First-principles data

Zr2V2C3 (C2/m), interstitial Co | revTPSS | binding energy of a single interstitial Co atom: -2.31 eV | relaxation volume Ω_rel of an interstitial cobalt atom: 10.9 Å³ | Δμ_tot of the cell upon incorporation of a single Co atom: 0.00 μ_B
hexagonal CaLa4Si3O13 (P6_3) | HSE06 | theoretical lowest direct bandgap: 6.49 eV | theoretical E_gap with SO coupling: 6.49 eV
tetragonal Ti2AuBe2 (P4/mbm), (100) slab | r2SCAN | E_surf: 2.6 J/m^2
zinc-blende InP (F-43m), (100) surface | r2SCAN+rVV10 | E_surf: 1.1 J/m^2; vs experiment: InP (F-43m): surface energy = 0.86 J/m² ((110) face, fracture surface energy)
rhombohedral ZnHfO3 (R3c) | r2SCAN | theoretical VBM–CBM gap: 4.2 eV
CrVO4-type indium(III) phosphate | r2SCAN | cell volume per atom: 12 Å³/atom; vs experiment: volume = 11.75 Å³/atom (diffraction)
tetragonal Co4Pt5 (I4/mmm) | r2SCAN | cell volume per atom: 14 Å³/atom
rhombohedral InAl16Sb15O48 (R3) | HSE06 | theoretical E_gap with SO coupling: 3.51 eV
tetragonal NaMg6GaO8 (P4/mmm) | r2SCAN | formation enthalpy: -2.7 eV per atom
RhPt (R-3m), (01-15) surface | r2SCAN | E_surf: 2.2 J/m^2
monoclinic PbCu16Zn7Si8S32 (Cm) | r2SCANh | formation enthalpy: -0.7 eV per atom
orthorhombic LaScO3 (Pnma) | r2SCAN | formation enthalpy: -3.8 eV per atom